First-principles data

Formula & Symmetry & Case & experiment & Theory & Remark & Mean atomic volume [Å^3/atom] \\
\hline
MgZn7O8 & R3m, no. 160 & - & - & SevenNet-l3i5+D3(BJ) (machine-learned potential) & - & 12.1 \\
niobia & I4/mmm, no. 139 & - & Nb2O5 (C2/c): volume = 11.91 Å³/atom (diffraction) & GGA-PBEsol & - & 18.8 \\
LiPtInPb & F-43m, no. 216 & - & - & PET-OMat-S (machine-learned potential) & - & 20.0 \\
GeTiO4 & Pmn21 & - & - & rigid-ion Morse (force field) & - & 9.9 \\
alpha-tantalum metal & - & - & volume = 18.06 Å³/atom (diffraction) & LDA & - & 17.3 \\
KNbO3 & Pm-3m & +2.25% biaxial strain in the (001) plane & unstrained KNbO3 (P4mm): volume = 12.98 Å³/atom (diffraction) & LAK & - & 13.8 \\
sodium hydrogen fluoride & R-3m, no. 166 & -2.4% strain applied along the [0001] axis & unstrained NaHF2 (R-3m): volume = 11.98 Å³/atom (diffraction) & r²SCAN & - & 11.4 \\
SiSn & Pmma, no. 51 & - & - & GFN1-xTB (tight binding) & - & 26.9 \\
CoNiCu2 & P3m1, no. 156 & - & - & GGA-PBEsol & - & 10.9 \\
Co2Ag2Cd9 & Fmm2, no. 42 & - & - & GGA-PBE & - & 19.5 \\
hexagonal zinc telluride & P63mc, no. 186 & - & volume = 27.59 Å³/atom (diffraction) & PET-MAD-S 1.6 (machine-learned potential) & - & 28.5 \\
Eu6AgIn & P-6m2 & - & - & GGA-PBEsol & - & 30.5 \\
In7P6As & R3m, no. 160 & -0.8% (0001) biaxial strain & - & PET-OMat-S (machine-learned potential) & - & 26.6 \\
Ni2CuSn & F-43m, no. 216 & - & Ni2CuSn (Fm-3m): volume = 13.05 Å³/atom (diffraction) & LDA & - & 12.5 \\
rock-salt InN & Fm-3m & - & InN (P63mc): volume = 15.39 Å³/atom (diffraction) & GFN1-xTB (tight binding) & - & 14.3 \\
zincblende aluminium phosphide & - & +1.5% (001) biaxial strain & - & RPBE & - & 21.6 \\
SnO2 & P6222 & - & SnO2 (P42/mnm): volume = 11.92 Å³/atom (diffraction) & GGA-PBE & - & 23.3 \\
bismuth(III) telluride & R-3m, no. 166 & - & volume = 33.95 Å³/atom (diffraction) & PET-MAD-S 1.6+D3(BJ) (machine-learned potential) & - & 35.0 \\
Mg2Zn3CdO6 & Cm & +3% uniaxial strain along [010] & - & SevenNet-0+D3(BJ) (machine-learned potential) & - & 12.8 \\
Ti3MoSe4Te4 & P3m1, no. 156 & - & - & rev-vdW-DF2 & - & 24.0 \\
HgCdTe2 & R3m, no. 160 & - & - & r²SCAN & - & 35.4 \\
BP & P63/mmc & - & BP (F-43m): volume = 11.77 Å³/atom (diffraction) & LDA & - & 15.4 \\
SnGe & Pmna, no. 53 & -0.5% (001) biaxial strain & - & GGA-PBEsol & - & 28.3 \\
Ta3PtSi4 & Pm, no. 6 & - & - & r²SCAN & - & 15.3 \\
CrWN2 & P-3m1, no. 164 & - & - & GGA-PBEsol & doubtful & 9.0 \\
NaCl-type calcium monotelluride & - & pressure: 0.5 GPa & CaTe (Fm-3m) at ambient pressure: volume = 31.93 Å³/atom (diffraction) & PW91 & - & 32.2 \\
bcc indium metal & - & - & In (I4/mmm): volume = 25.49 Å³/atom (diffraction) & PET-OMat-S (machine-learned potential) & - & 27.7 \\
lead zirconate titanate 50/50 & P4/mmm, no. 123 & - & - & GGA-PBE & - & 13.6 \\
GeSi2O6 & C222, no. 21 & - & - & PBEsol+U & - & 14.6 \\
SrAl2ZrO6 & P4/mmm, no. 123 & - & - & SevenNet-l3i5 (machine-learned potential) & - & 10.3 \\
Si3Ge7 & Cm & - & - & PET-MAD-S 1.6 (machine-learned potential) & - & 22.0 \\
B1 lanthanum monotelluride & - & - & volume = 33.32 Å³/atom (diffraction) & SCAN & - & 34.0 \\